ThOTe (P4/nmm): theory against experiment

Lattice constant c: calculated: optB86b-vdW 7.578 Å; rev-vdW-DF2 7.584 Å; vdW-DF3-opt2 7.564 Å; r²SCAN+D4 7.69 Å; PBE 7.715 Å; SCAN 7.646 Å; optB88-vdW 7.665 Å; LDA 7.433 Å; PBEsol 7.501 Å; AM05 7.513 Å; rVV10 7.803 Å; r²SCAN+rVV10 7.642 Å; MS2 7.495 Å; HSE06+D3 7.414 Å | experiment: 7.549 Å (PbFCl type); 7.56 Å (PbFCl type, X-ray diffraction); 7.558 Å (diffraction); 7.529 Å (100 K, diffraction)
Density: calculated: r²SCAN+rVV10 9.58 g/cm³; PBE 9.46 g/cm³; HSE06 8.5 g/cm³; r²SCAN+D4 9.53 g/cm³; r²SCANh 8.54 g/cm³; rev-vdW-DF2 9.63 g/cm³; r2SCAN 8.52 g/cm³; LDA 10.09 g/cm³; PBEsol 9.89 g/cm³; HSE06+D3 10.09 g/cm³; HSEsol 9.91 g/cm³ | experiment: 9.72 g/cm³ (PbFCl type, X-ray density, X-ray diffraction)
Lattice constant a: calculated: SCAN 4.13 Å; AM05 4.1 Å; rev-vdW-DF2 4.134 Å; r²SCAN+D4 4.126 Å; r²SCAN+rVV10 4.129 Å; vdW-DF3-opt2 4.13 Å; optB86b-vdW 4.132 Å; revTPSS 4.134 Å; rVV10 4.173 Å; optB88-vdW 4.148 Å; PBE 4.136 Å; LDA 4.079 Å; vdW-DF-cx 4.118 Å; PBEsol 4.1 Å | experiment: 4.128 Å (diffraction); 4.117 Å (100 K, diffraction); 4.118 Å (PbFCl type); 4.12 Å (PbFCl type, X-ray diffraction)
Band gap: calculated: LDA 0.00 eV; r²SCAN+rVV10, corrected for spin-orbit coupling 0.27 eV; rev-vdW-DF2 0.22 eV; GW (G0W0@HSE06) 2.09 eV; PBE 0.27 eV; r²SCANh 1.59 eV; HSEsol 0.64 eV; HSE06 0.89 eV; PBE0 1.32 eV; PBEsol 0.00 eV; r2SCAN 1.10 eV; r²SCAN+D4 0.65 eV; optB88-vdW 0.37 eV; optB86b-vdW 0.22 eV | experiment: 1.45 eV (optical gap, at an unstated temperature, by optical absorption, on a single crystal)
Volume: calculated: MS2 21.14 Å³/atom; HSE06 24.44 Å³/atom; HSEsol 20.99 Å³/atom; PBEsol 21.02 Å³/atom; PBE 21.99 Å³/atom; r²SCANh 24.34 Å³/atom; optB88-vdW 21.98 Å³/atom; rVV10 22.65 Å³/atom; vdW-DF-cx 21.24 Å³/atom; LDA 20.61 Å³/atom; rev-vdW-DF2 21.6 Å³/atom; r2SCAN 24.4 Å³/atom; vdW-DF3-opt2 21.51 Å³/atom; SCAN 21.73 Å³/atom | experiment: 21.27 Å³/atom (100 K, diffraction)